First-principles data

| formula | space group | method | computed energy gap [eV] | lab value |
|---|---|---|---|---|
| monoclinic KHgAuS2 | P2/c | r2SCAN+rVV10 | 1.80 | - |
| orthorhombic CdAsP | I212121 | r2SCAN | 0.82 | - |
| trigonal La3Ga5HfO14 | P321 | HSE06 | 5.58 | - |
| triclinic C16H12BrNO3 | P-1 | HSE06 | 3.44 | - |
| monoclinic BaLuFe4O7 | P21 | HSE06 | 2.30 | - |
| InGaS3 | Cmc21 | HSE06 | 2.77 | InGaS3 (P61): band gap 2.73 eV (imaging spectroscopic ellipsometry) |
| AgTeO4 | P2/m | HSE06 | 1.88 | - |
| Pd3Sb2Se2 | C2/m | r2SCAN | 0.00 | - |
| tetragonal BaMgAsF | P4/nmm | HSE06 | 2.20 | - |
| KNaIrF6 | P312 | HSE06 | 2.14 | - |
| triclinic C10H15As5Cu2FeI2 | P-1 | r2SCAN+rVV10 | 1.74 | - |
| hexagonal lanthanum oxytelluride (La2O2Te) | P63/mmc | r2SCAN | 1.42 | - |